{"formula": "behierite (tantalum borate)", "xc": "HSE06", "calculated Eg [eV]": 5.26}
{"formula": "thallium fluoride-I", "sg": "P4/nmm", "xc": "optB86b-vdW", "ρ [g/cc]": 8.67, "ΔE vs. competing phases [meV/atom]": -211, "lab value": "TlF (Pbcm): density = 8.23 g/cm³ (277 K)"}
{"formula": "InBi₂S₄Cl", "sg": "C2/m", "xc": "r²SCAN+rVV10", "hole effective mass in the heaviest direction [m_e]": 6.06, "splitting between the top two valence bands at the VBM [eV]": 0.27, "closest approach in energy of the next band to the lowest conduction band in the vicinity of the CBM [eV]": 0.23, "minimum VB1–VB2 splitting over states near the VBM [eV]": 0.06, "hole effective mass averaged in the layer plane [m_e]": 1.50}
{"formula": "ReMgC₂", "sg": "R-3m", "xc": "r2SCAN", "formation energy per atom [eV/atom]": 0.41}
{"formula": "PrB₂C₂", "sg": "P4/mbm", "xc": "PBEsol, at 300 K with vibrations", "V(300 K) from PBEsol including phonons [Å3/atom]": 11.18, "lab value": "volume = 11.07 Å³/atom (diffraction)"}
{"formula": "NaN", "sg": "Immm", "xc": "r2SCAN", "magnetic moment [μB per atom]": 0.00}
{"formula": "Hf3Nb3H", "sg": "Pmm2", "xc": "linear response in PBEsol", "electron-phonon coupling strength": 1.24}
{"formula": "ReLi₂Na₃O₆", "sg": "C2/m", "xc": "r2SCAN", "calculated minimum direct band gap [eV]": 2.77}
{"formula": "Ac₂CCl₂", "sg": "R-3m", "xc": "r²SCAN+D4", "atomic volume [Å3/atom]": 28.6}
{"formula": "Na2MoO4", "sg": "Fddd", "xc": "r2SCAN", "remark": "without LO-TO splitting", "maximum zone-center phonon frequency (no LO-TO splitting) [1/cm]": 918, "lab value": "Na2MoO4 (cubic spinel, Fd-3m): highest zone-centre phonon = 888 cm⁻¹ (powder, 300 K, Raman spectroscopy)"}
{"formula": "NaCa2N", "sg": "P-3m1", "xc": "phonons alone in r²SCAN, at 300 K", "electron λ_mfp (300 K, r2SCAN) [nm]": 35.8}
{"formula": "(HF)₂(CO₂)", "sg": "Cm", "xc": "r²SCAN+rVV10", "magnetic moment [μB per atom]": 0.00}
{"formula": "TlRhZrMg", "sg": "F-43m", "xc": "r²SCAN+rVV10", "ρ [g/cc]": 9.33, "crystal binding energy relative to isolated atoms [eV/atom]": 4.31, "density of states at the Fermi level [per eV per atom]": 0.621}
{"formula": "PtNiS₂", "sg": "Pmna", "xc": "r2SCAN", "atomic volume [Å3/atom]": 17.1}
{"formula": "Sc₂CSb", "sg": "P6₃/mmc", "xc": "PBEsol", "phonon-limited resistivity along the most conductive direction at 300 K [uOhm cm]": 19.00, "electrical resistivity anisotropy ratio (max/min)": 8.57, "phonon contribution to the electrical resistivity at 77 K (Ziman formula) [uOhm cm]": 5.49, "temperature coefficient of resistivity (TCR) due to electron-phonon scattering at 300 K [% per K]": 0.354, "Drude relaxation time at 300 K [fs]": 9.5, "ħω_p (PBEsol) [eV]": 4.38}
{"formula": "Ru₇Sc₄Ge₆", "sg": "Im-3m", "xc": "r2SCAN", "atomic volume [Å3/atom]": 15.7}